Sr2AuSb (space group #225), (110)-oriented surface, t_film = 11.0 Å by HSE06 hybrid DFT → theoretical band gap 0.7 eV
Rh8Ni (space group #139) by HISS → theoretical band gap 0.0 eV
LuWO4 (space group #15) by HSE06 hybrid DFT → theoretical band gap 0.0 eV
CsK2AsO4 (space group #121), (100)-oriented surface, t_film = 15.9 Å by GGA-PBEsol → theoretical band gap 3.1 eV
Hf3S2SeTe3 (space group #146), freestanding sheet, thickness 1 layer by r2SCAN meta-GGA → theoretical band gap 0.2 eV
Hf5MnRh4 (space group #123), (101)-oriented surface, t_film = 9.4 Å by HSE06 hybrid DFT → theoretical band gap 0.0 eV
Zn5S4Te (space group I-4), (100) surface, 8.7 Å film by HSE06 hybrid DFT → theoretical band gap 2.7 eV
bcc Ta by vdW-DF2 → theoretical band gap 0.0 eV [measured: band gap = 0 eV (a metal, no gap)]